Simulation summary

| Crystal | Space group | System | Functional | Remark | Result | experiment |
|---|---|---|---|---|---|---|
| Pb2ZrSnO6 | R3m | at 2.5 GPa | DFT (LDA) | - | hole mass (harmonic mean over directions) 0.759 m_e | - |
| monoclinic In4Al4NP7 | Cm | - | SevenNet-0 (machine-learned potential) | - | elastic Debye temperature 326.1 K | - |
| SrHfTe6 | - | nanosheet | DFT (PBE) | - | lattice constant a 4.353 Å; mean distance to the nearest neighbour 3.095 Å; height between the outermost atoms 9.285 Å | - |
| Se | R-3 | - | r2SCAN+D3(BJ) | - | density 4.806 g/cm³; mean distance to the nearest neighbour 2.367 Å; lattice constant a 11.25 Å; shortest distance from Se to another atom 2.367 Å | density = 4.71 g/cm³ (rhombohedral Se6 (cyclohexaselenium), 293 K, X-ray density, X-ray diffraction), a = 11.4 Å (rhombohedral, X-ray diffraction) |
| orthorhombic Li2SrTaNbO7 | Cmmm | - | DFT (PBE) | - | volume 12.2 Å³ per atom | - |
| monoclinic Ag4PdNiSn2 | Pm | - | DFT (PBEsol) | - | volume 16.7 Å³ per atom | - |
| monoclinic SnGeTe2 | Cm | - | LAK | doubtful: it includes the strain energy of another functional's geometry | formation energy -0.04 eV per atom | - |
| rhombohedral B2AsSb | R3m | in the unit cell of B2PSb | DFT (r2SCAN) | - | mean distance to the nearest neighbour 2.072 Å; mean distance from the As site to its 4 nearest neighbours 2.080 Å | - |
| tetragonal AgAl3 | P4/mmm | - | DFT (PBE) | - | density of states within about 0.2 eV of the Fermi level 0.320 states/eV per atom; Drude plasma energy (mean over directions) 9.427 eV; Drude plasma energy (in the basal plane) 10.09 eV; Drude plasma energy (along c) 7.944 eV; resistivity times mean free path, ρλ (mean over directions) 7.467 10⁻¹⁶ Ω m²; resistivity times mean free path, ρλ (in the basal plane) 6.556 10⁻¹⁶ Ω m² | - |
| FeAu3 | Pm-3m | - | WC | not the ground state | formation energy 0.22 eV per atom | - |
| PbZrO3 | P4mm | on the lattice of PbTiO3 | rev-vdW-DF2 | - | elastic constant C44 54.63 GPa; Poisson's ratio (Hill average) 0.356; longitudinal speed of sound in a polycrystal 5.838 km/s; transverse speed of sound in a polycrystal 2.759 km/s; elastic Debye temperature 395.0 K | - |
| CdAg2Sn | F-43m | - | PET-OMat-S (machine-learned potential) | without LO-TO splitting | highest zone-center phonon 103 cm⁻¹ | - |
| InTe | - | nanosheet, strained -2% along both in-plane axes | PBE0@PBE | - | ionization energy 6.26 eV | - |
| WMoSe4 | - | nanosheet | DFT (LDA) | - | electron affinity 3.93 eV | - |
| tetragonal MgZnO2 | P4/mmm | uniaxial strain ∥ [100]: +2%, transverse dimensions constant | DFT (LDA) | - | lowest optical phonon at the zone centre (negative if imaginary) 178.9 cm⁻¹; mean electronic relative permittivity 4.200 | - |
| layered Li2MnO3 | C2/m | -0.75% uniaxial strain along [100] | MACE-MPA-0 (machine-learned potential) | not the ground state | volume 8.7 Å³ per atom | unstrained Li2MnO3 (C2/m): volume = 8.24 Å³/atom (diffraction) |
| cubic WO3 | Pm-3m | - | HSE06@PBE | - | calculated band gap 2.19 eV | WO3 (monoclinic, P21/c): band gap = 2.8 eV |
| tetragonal SnBiSbTe4 | I-4m2 | - | MACE-MPA-0 (machine-learned potential) | - | formation energy -0.14 eV per atom | - |
| trigonal GaAl2N3 | P-3m1 | - | HSE06@PBE | - | calculated smallest direct gap 5.439 eV | GaAl2N3 (alloy, P63mc): band gap = 4.87 eV (film, optical transmittance and reflectance) |
| C40 VSi2 | - | biaxially strained by -1.5% in the (10-10) plane | DFT (r2SCAN) | - | lattice constant c 6.226 Å; density 4.866 g/cm³; mean distance to the nearest neighbour 2.440 Å; shortest distance from V to its first shell of neighbours 2.457 Å; longest distance from V to its first shell of neighbours 2.668 Å; strain normal to the (10-10) plane 0.537 % | unstrained VSi2 (C40, P6222): a = 4.57, c = 6.37 Å; unstrained VSi2 (hexagonal, P6222): density = 4.5 g/cm³ |
| monoclinic Ga3PAsSb | Cm | - | DFT (PBEsol) | - | lowest optical phonon at the zone centre (negative if imaginary) 60.55 cm⁻¹ | - |
| monoclinic Sc3Al2InN6 | C2/m | biaxially strained by +3% in the (001) plane | SevenNet-0 (machine-learned potential) | - | volume 11.3 Å³ per atom | - |
| MgZn3O4 | Amm2 | -2.4% uniaxial strain along [010] | DFT (r2SCAN) | - | longest distance from O to its first shell of neighbours 1.981 Å; mean transverse strain 0.864 % | - |
| LiNbSe3 | C2 | - | DFT (PBEsol) | - | volume 20.9 Å³ per atom | - |